Simulation summary

Task: estimate the DFT-r2SCAN result for R-niobium(V) oxide (C2/m, #12) (+5.4% shear strain between [010] and [001]) (remark: doubtful: two programs disagree under PBEsol).
Answer: nearest-neighbor distance averaged over all atoms 1.852 Å and minimum first-shell distance around O 1.774 Å

Task: estimate the DFT-r2SCAN result for Zr₂Ni₄ZnAl (P3̄m1, #164).
Answer: ab-plane electron-phonon resistivity at room temperature 24.24 μΩ·cm, phonon contribution to the c-axis resistivity at room temperature 27.02 μΩ·cm, λ_ep 0.441 and mean free path of electrons at room temperature 4.640 nm

Q: What does DFT-HSE06 give for Zn₄SnSSe₄ (R3m, #160)?
A: The computed E_g is 0.00 eV.

Task: estimate the HSE06+BSE result for HfSnGe2O8 (Imm2).
Answer: n at 589 nm including e–h interaction 2.055

Task: estimate the DFT-r2SCAN result for In₃Al₂N₃Sb₂ (R3m, #160).
Answer: computed E_g 0.00 eV

Task: estimate the HISS result for SrMgZn₂Ga (Imm2, #44).
Answer: computed E_g 0.00 eV

Task: estimate the v2-sregTM result for NaLi₂N (I4̄m2, #119).
Answer: computed E_g 0.20 eV

Task: estimate the DFT-PBEsol result for RbInO2 (R3m) (remark: without LO-TO splitting).
Answer: highest optical phonon frequency at Γ 464 cm-1

Task: estimate the DFT-r2SCAN result for MgCd₃SeSTe₂ (Pm, #6).
Answer: computed E_g 1.23 eV

Task: estimate the DFT-r2SCAN result for HfTi₃ (Cmcm, #63).
Answer: average volume per atom 18.6 Å3/atom

Q: What does DFT-PBEsol give for PbSi9 (Imm2)?
A: The mass per unit volume is 3.550 g/cm3, the nearest-neighbor distance averaged over all atoms is 2.375 Å, the lattice parameter a is 3.917 Å, the lattice constant b is 19.68 Å, the unit-cell parameter c is 5.583 Å and the ⟨d_NN⟩ (Pb site, 4-fold coordination) is 2.614 Å.

Task: estimate the DFT-r2SCAN result for MnFe₂Ni (R3̄m, #166).
Answer: ΔE_f 0.08 eV atom⁻¹

Q: What does DFT-HSE06 give for Rb₂GaScO₄ (P2/m, #10) (remark: without LO-TO splitting)?
A: The highest optical phonon frequency at Γ is 560 cm-1.

Task: estimate the r²SCAN+SOC result for Ir₂AgAuSn₈ (I4/mmm, #139).
Answer: density of states within about 0.4 eV of the Fermi energy 0.393 states/eV per atom and E_mix (ref. IrAuSn₄ and IrAgSn₄, both P4/mmm) 1.348 meV atom⁻¹

Task: estimate the PET-OMAD-S (machine-learned potential) result for SrLi2Te2 (I4/mmm).
Answer: average volume per atom 25.9 Å3/atom

Task: estimate the ωB97X result for GeSi₃ (P3m1, #156) (-1.2% biaxial strain in the (0001) plane).
Answer: computed E_g 5.18 eV

Task: estimate the DFT-PBEsol result for Ti₂NiPd₅ (I4/mmm, #139).
Answer: aggregate compressional wave velocity V_P 5.818 km/s, v_t (polycrystal) 3.165 km/s and elastic Debye temperature θ_D 436.3 K

Task: estimate the DFT-r2SCAN result for Pd3PtPb4 (Pm) (remark: without LO-TO splitting).
Answer: highest optical phonon frequency at Γ 140 cm-1

Task: estimate the DFT-PBEsol result for ZnHg₂Cu₃ (P3̄m1, #164).
Answer: density of states within about 0.2 eV of the Fermi energy 0.234 states/eV per atom

Task: estimate the r²SCAN+rVV10 result for Ni₅Ag (Cmmm, #65).
Answer: ΔE_f 0.19 eV atom⁻¹

Task: estimate the DFT-r2SCAN result for In₂Al₃GaAs₄Sb₂ (Cm, #8) (remark: doubtful: the gap is so narrow that the bands may be inverted).
Answer: orientationally averaged effective hole mass (harmonic average) 0.132 m0

Task: estimate the DFT-r2SCAN result for MgCd₂ZnO₄ (Amm2, #38).
Answer: average volume per atom 13.9 Å3/atom

Task: estimate the DFT-PBEsol result for Sr₂NiCuSb₂ (P6̄m2, #187) (+1.2% biaxial strain in the (0001) plane) (remark: without LO-TO splitting).
Answer: highest optical phonon frequency at Γ 199 cm-1

Q: What does DFT-r2SCAN give for pseudowollastonite-type strontium metasilicate (+3.6% biaxial strain in the (001) plane, other dimensions held) (remark: doubtful: two programs disagree under PBEsol)?
A: The E(ε) − E(0) is 17.75 meV atom⁻¹.

Q: What does MS-PBEl give for B19 TiAu (+1.5% biaxial strain in the (001) plane, other dimensions held)?
A: The density of states within about 0.2 eV of the Fermi energy is 0.803 states/eV per atom, the Fermi velocity averaged over the Fermi surface is 3.474 10⁵ m/s, the degree of spin polarisation around E_F is 11.76 %, the maximum local spin moment is 0.874 μB, the E(ε) − E(0) is 6.248 meV atom⁻¹ and the average in-plane stress (σ_xx + σ_yy)/2 (tensile > 0) is 4.291 GPa.
Experimentally, unstrained TiAu (orthorhombic Pmma) has an ordered moment of 0.15 μB (for Ti, neutron diffraction).

Task: estimate the DFT-HSE06 result for Ge₄RuP₄ (P1, #1).
Answer: lattice parameter a 5.066 Å, lattice constant b 5.765 Å, unit-cell parameter c 6.326 Å, mass per unit volume 5.282 g/cm3, nearest-neighbor distance averaged over all atoms 2.338 Å and mean nearest-neighbour (NN) distance of germanium for a coordination number of 4 2.379 Å

Q: What does DFT-r2SCAN give for Sc₂InAlN₄ (C2/m, #12) (remark: without LO-TO splitting)?
A: The highest optical phonon frequency at Γ is 669 cm-1.

Task: estimate the DFT-r2SCAN result for Ti3Pt5 (P4/mmm).
Answer: ΔE_f -0.98 eV atom⁻¹

Task: estimate the DD-r²SCANH result for Ca₃HgZn₂Te₆ (P3m1, #156).
Answer: computed E_g 1.74 eV

Task: estimate the DFT-HSE06 result for Hg₃Zn₂Se₂Te₃ (Imm2, #44).
Answer: average volume per atom 30.1 Å3/atom

Q: What does PET-OMat-S+D3(BJ) (machine-learned potential) give for KMgAuSe₂ (P2/c, #13)?
A: The bulk elastic modulus is 26 GPa.

Q: What does GW (G0W0 from r²SCAN) give for Sn₂Pb₃Se₂Te₃ (R3m, #160)?
A: The computed E_g^dir is 0.571 eV.